First-principles data

Task: estimate the PBE+D3(BJ) result for MoTaS2Te2 (space group P-6m2).
Answer: lattice parameter a 3.280 Å and c 13.26 Å

Task: estimate the r2SCAN result for an In-for-Ge substitution (In_Ge) in Ta2Ti2Si3Ge (space group Pm) (1-in-4 replacement).
Answer: lattice parameter a 4.693 Å, b lattice parameter 3.504 Å, c 7.718 Å, mean dopant–neighbour distance over the 8 closest atoms 2.808 Å and relative variation of the volume per atom 1.435 %

Q: What does PBE give for Cu substituting for Fe in FeGa3 (space group P42/mnm) (12.5% Cu)?
A: The lattice parameter a is 6.310 Å, the c is 6.573 Å, the mean dopant–neighbour distance over the 9 closest atoms is 2.548 Å and the relative variation of the volume per atom is 0.801 %.

Q: What does r2SCAN give for a Si-for-Ga substitution (Si_Ga) (site 4 of 5) in AlGa5As6 (space group Pm) (1-in-10 replacement)?
A: The lattice parameter a is 6.959 Å, the b lattice parameter is 4.025 Å, the c is 9.816 Å, the mean dopant–neighbour distance over the 4 closest atoms is 2.417 Å and the relative variation of the volume per atom is 0.636 %.

Q: What does PBE give for TaTiO4 (space group I41md)?
A: The lattice parameter a is 6.740 Å, the c is 6.064 Å, the mass per unit volume is 7.059 g/cc, the mean nearest-neighbour (NN) spacing is 2.000 Å and the minimum distance between any two atoms is 1.971 Å.

Q: What does PBEsol give for SiO2 (space group P21)?
A: The lattice parameter a is 4.983 Å, the b lattice parameter is 8.322 Å and the c is 5.069 Å.

Task: estimate the PBEsol result for a 2D form of ZrTe2.
Answer: lattice parameter a 3.887 Å, mean nearest-neighbour (NN) spacing 2.877 Å, thickness excluding van der Waals radii 3.599 Å and mean bond length at the Te site for 3-fold coordination 2.877 Å

Task: estimate the PBEsol result for a Hf-for-Ti substitution (Hf_Ti) (11-fold site) in Pd3Ti2Si2 (space group R3m) (1-in-8 replacement).
Answer: lattice parameter a 4.198 Å, c 21.41 Å, mean dopant–neighbour distance over the 11 closest atoms 2.846 Å and relative variation of the volume per atom 1.060 %

Task: estimate the r2SCAN result for NbSi5C6 (space group P3m1).
Answer: lattice parameter a 3.117 Å and c 15.66 Å

Task: estimate the PBE result for As substituting for O (site 1 of 3) in WIr3O8 (space group Cmmm) (1 in 16).
Answer: lattice parameter a 6.745 Å, b lattice parameter 6.539 Å, c 6.419 Å, mean dopant–neighbour distance over the 3 closest atoms 2.219 Å and relative variation of the volume per atom 5.359 %

Q: What does PBE give for TiSiO4 (space group Cmmm)?
A: The lattice parameter a is 6.296 Å, the b lattice parameter is 6.360 Å and the c is 2.805 Å.

Task: estimate the r2SCAN result for a Ge-for-As substitution (Ge_As) in PbAs2O6 (space group P-31m) (1-in-6 replacement).
Answer: lattice parameter a 4.927 Å, c 5.322 Å, mean dopant–neighbour distance over the 6 closest atoms 1.899 Å and relative variation of the volume per atom -2.345 %

Task: estimate the r2SCAN result for a P-for-S substitution (P_S) (site 3 of 6) in ZnCd5S6 (space group P3m1) (1-in-18 replacement).
Answer: lattice parameter a 4.086 Å, c 20.27 Å, mean dopant–neighbour distance over the 4 closest atoms 2.451 Å and relative variation of the volume per atom 0.106 %

Measurements on InAs (F-43m) find a = 6.059 Å (300 K, Debye-Scherrer powder XRD).
Q: What does PBE give for cubic InAs (space group F-43m)?
A: The lattice parameter a is 6.190 Å.

Q: What does PBE give for GeSi5 (space group C2/m)?
A: The lattice parameter a is 6.751 Å, the b lattice parameter is 11.69 Å, the c is 6.750 Å, the mass per unit volume is 2.817 g/cc, the mean nearest-neighbour (NN) spacing is 2.375 Å and the conventional unit cell angle β is 109.5 °.

Experimentally, CrSr2O4 (I4/mmm) has a = 3.819, c = 12.505 Å (powder XRD).
Task: estimate the PBEsol result for α-CrSr2O4 (space group I4/mmm).
Answer: lattice parameter a 3.751 Å and c 12.52 Å

Task: estimate the LDA result for a Cl-for-Te substitution (Cl_Te) (next to 1 Cd and 3 Hg) in HgCd2Be2Te5 (space group Cm) (1-in-15 replacement).
Answer: lattice parameter a 7.359 Å, b lattice parameter 4.171 Å, c 18.16 Å, mean dopant–neighbour distance over the 4 closest atoms 2.790 Å and relative variation of the volume per atom -2.453 %

Q: What does PBEsol give for Al3As2Sb (space group I-4m2)?
A: The lattice parameter a is 4.135 Å and the c is 17.50 Å.

Q: What does PBE give for an O-for-N substitution (O_N) (site 4 of 4) in AlGa5N4P2 (space group P3m1) (doped with 8.33% oxygen)?
A: The lattice parameter a is 3.439 Å, the c is 17.02 Å, the mean dopant–neighbour distance over the 4 closest atoms is 2.127 Å and the relative variation of the volume per atom is 1.366 %.

Experiment gives TiNi (phase not stated) a density of 6450 kg/m³, or 6.45 g/cm³.
Q: What does LDA give for B33 TiNi (space group Cmcm)?
A: The lattice parameter a is 2.844 Å, the b lattice parameter is 9.201 Å, the c is 3.929 Å, the mass per unit volume is 6.885 g/cc, the mean nearest-neighbour (NN) spacing is 2.483 Å and the minimum distance between any two atoms is 2.483 Å.

Task: estimate the PBE+D3(BJ) result for Hf2Se3Te (space group P3m1).
Answer: lattice parameter a 3.672 Å and c 13.03 Å

Task: estimate the PBE result for a Bi-for-Sb substitution (Bi_Sb) in A15 Ti3Sb (1-in-8 replacement).
Answer: lattice parameter a 5.231 Å, mean dopant–neighbour distance over the 12 closest atoms 2.980 Å and relative variation of the volume per atom 0.707 %

When GeO2 (P3221) is measured, a = 4.987, c = 5.652 Å (α-quartz type, 299 K) and the density is 4.228 g/cm³ (hexagonal, α-quartz type).
Q: What does PBEsol give for hexagonal GeO2?
A: The lattice parameter a is 4.988 Å, the c is 5.692 Å and the mass per unit volume is 4.250 g/cc.

Task: estimate the r2SCAN result for N substituting for O in antiperovskite Ca3PbO (space group Pm-3m) (1 in 7).
Answer: lattice parameter a 4.854 Å, mean dopant–neighbour distance over the 6 closest atoms 2.389 Å and relative variation of the volume per atom 0.472 %